First-principles data

GGA-PBEsol run on Ta5W3 in No. 35 finished: DOS within ~0.2 eV of EF = 0.848 states/eV per atom
GGA-PBE run on AlGaAsSb in No. 156 finished: formation energy per atom = -0.25 eV/atom
r²SCAN run on GeSn5N8 in No. 82 (remark: doubtful) finished: harmonic average of the effective mass of holes over crystal directions = 0.880 m_e
vdW-DF2 run on Zn2MgO3 in No. 44, -2.4% uniaxial strain along [001] finished: calculated Eg = 1.61 eV; vs experiment: Zn2MgO3 (alloy, P63mc): band gap 3.99 eV (film, optical transmission)
PBE+U run on Ta2Co4O9 in No. 165 finished: lattice parameter a = 5.212 Å, cell length c = 14.26 Å; vs experiment: a = 5.172, c = 14.149 Å (powder, 295 K, X-ray diffraction)
PET-OMat-S (machine-learned potential) run on Al4GaYN6 in No. 8, +0.5% biaxial strain in the (001) plane finished: ΔE vs. the undeformed cell = 0.557 meV atom⁻¹, mean in-plane stress σ∥ (positive = tensile) = 1.545 GPa
r²SCAN run on Ni2NH in No. 115, at 8 GPa (remark: doubtful) finished: DOS within ~0.2 eV of EF = 0.168 states/eV per atom
PET-OMat-S (machine-learned potential) run on Al3Ga2As5 in No. 160, -3% biaxial strain in the (10-10) plane finished: mean atomic volume = 22.7 A^3/atom
rSCAN run on NiW in No. 123, +1.6% biaxial strain in the (001) plane (remark: doubtful) finished: ΔE vs. the undeformed cell = 7.984 meV atom⁻¹
GGA-PBE run on Ga2Au2S3Se in No. 6 finished: DOS within ~0.2 eV of EF = 0.261 states/eV per atom
PBE+D3 run on Bi3SbS3Te3, isolated sheet, -1% biaxial strain in its plane finished: harmonic average of the effective mass of holes over crystal directions = 0.326 m_e
r2SCAN+rVV10 run on VTiC2 in No. 166 finished: DOS within ~0.2 eV of EF = 0.410 states/eV per atom, Fermi-surface average of vF = 4.235 10⁵ m/s